We ran r2SCAN on YZrBi (P4/nmm) (remark: without LO-TO splitting) and found that its highest Γ-point phonon frequency is 222 cm^-1.

We ran r2SCAN on Ti2Pt (C2/m) and found that its lattice parameter a is 4.446 Å, its b-axis lattice constant is 4.444 Å, its c-axis lattice parameter is 5.303 Å, its mass per unit volume is 10.15 g/cc, its average distance from each atom to its closest neighbor is 2.727 Å and its average distance between Pt and its 8 nearest neighbours is 2.727 Å.

We ran LDA on Cs2RbRhF6 (R-3) and found that its conduction-band effective mass is 1.68 m0.

When ordered Rb0.5Na0.5Mg0.25Zn0.75As (Fmm2) (at 1.5 GPa) is calculated with DSH, the calculated band-gap energy is 1.28 eV.

We ran HSE06 on ordered Hg0.2Cd0.8S0.2Te0.8 (R3m) and found that its conduction-band effective mass is 0.08 m0.

We ran HISS on Sn3NO4F3 (R3) (at 10 GPa) and found that its V/N is 13.4 Å³/atom.

We ran HSE06 on BaAu2Sn (R-3m) and found that its formation energy from the elements is -0.57 eV/atom.

We ran GFN1-xTB (tight binding) on NiAs-type AlP (P6_3/mmc) (at 2 GPa) and found that its V/N is 17.2 Å³/atom.

We ran PBEsol on Mo4InC2As (P-6m2) (remark: without LO-TO splitting) and found that its highest Γ-point phonon frequency is 629 cm^-1.

We ran GW (G0W0@r2SCAN) on ordered In0.5Al0.5P0.75Sb0.25 (R3m) (-1% biaxial strain in the (11-20) plane) and found that its calculated min. direct gap is 1.351 eV.

We ran HSE06 on SrO2 (Immm) (remark: without LO-TO splitting) and found that its highest Γ-point phonon frequency is 944 cm^-1. When SrO2 (I4/mmm) is measured, the highest zone-centre phonon is 865 cm⁻¹ (powder, Raman).

We ran r2SCAN+D4 on Na4SiCN4 (C2/m) and found that its average high-frequency dielectric constant is 3.120 and its polarization-averaged long-wavelength refractive index is 1.766.

We ran BEEF-vdW on CaLaRhPd (C2) and found that its V/N is 24.4 Å³/atom.

We ran SevenNet-0 (machine-learned potential) on TiMoSi2 (Pmn2_1) (remark: without LO-TO splitting) and found that its highest Γ-point phonon frequency is 394 cm^-1.

We ran r2SCAN on V2PtC (R3m) and found that its calculated band-gap energy is 0.00 eV.

We ran GFN1-xTB (tight binding) on Rh7Sn (Fm-3m) (remark: without LO-TO splitting) and found that its highest Γ-point phonon frequency is 248 cm^-1.